DFT-r2SCAN gives KLaMn4P4 [P4/mmm, no. 123] a magnetic moment per atom of 0.00 μB per atom.

r2SCAN+rVV10 gives Ge9As2Te9 [Cm] a magnetic moment per atom of 0.00 μB per atom.

DFT-PBE gives V3Mo3SnSi [R3, no. 146] a ΔH_f of -0.24 eV atom⁻¹.

DD-r2SCANH with spin-orbit coupling predicts that La2NiH6 [P3m1, no. 156] has a calculated electronic band gap of 1.63 eV.

r2SCAN+rVV10 predicts that Tl2ThCl6 [I4/mmm, no. 139] has a density of 4.64 g/cm³ and an atomization energy per atom of 4.08 eV atom⁻¹.

DFT-r2SCAN predicts that Sm5Bi3 [P63/mcm, no. 193] has a density of 9.29 g/cm³ and an electronic density of states at the Fermi level N(E_F) of 0.83 per eV per atom.

r2SCAN+rVV10 predicts that Na2MgSe2 [Pbcn, no. 60] has a volume of 25.4 A^3/atom.

r2SCAN+U predicts that MnO(SeO4) [C2/c, no. 15] has a Debye average elastic wave velocity (v_m) of 3.66 km/s, a maximum sound velocity over all directions of 7.92 km/s, a speed of the slowest acoustic mode in its slowest direction of 2.45 km/s, a polycrystalline acoustic impedance of 25.1 MRayl and an amorphous limit of the lattice thermal conductivity at 300 K from the Cahill model of 1.15 W/(m K).

DFT-r2SCAN gives Rb2Li3MnS4 [Ibam, no. 72] a calculated electronic band gap of 0.00 eV.

r2SCAN+U predicts that NaFeO2 [I-42d, no. 122] has a magnetic moment per atom of 0.00 μB per atom. As measured, NaFeO2 (R-3m) has a saturation moment per atom of 1.25 μB (in a saturating field, pulsed-field magnetization to 25 T).

DFT-r2SCAN gives Rb2Lu3SbS4 [R-3m] a magnetic moment per atom of 0.00 μB per atom.

r2SCAN+rVV10 gives CuAl4As3S2 [I-4m2, no. 119] a density of 3.67 g/cm³, an E_compound − E_competing phases of 32 meV atom⁻¹ and an atomization energy per atom of 4.16 eV atom⁻¹.

DFT-r2SCAN predicts that olivine-type Ca2GeO4 has a ΔH_f of -2.80 eV atom⁻¹.

a learned potential, on a structure that the potential relaxed and DFT didn't predicts that NaFeO3 [Pm-3m, no. 221] has a MLIP-relaxed volume (no DFT relaxation) of 10.48 A^3/atom, a ΔE_f with both energy and relaxation from an ML potential instead of DFT of -1.213 eV atom⁻¹ and a MLIP energy above competing phases (MLIP-relaxed structure, no DFT relaxation) of 270 meV atom⁻¹.

DFT (LDA) predicts that Bi2O2(SO4) [C2/c] has a density of 8.04 g/cm³.

DFT-r2SCAN gives CsCl-type YTl [Pm-3m] a shear modulus G of 20.8 GPa and a Young's modulus (Y) of 56 GPa.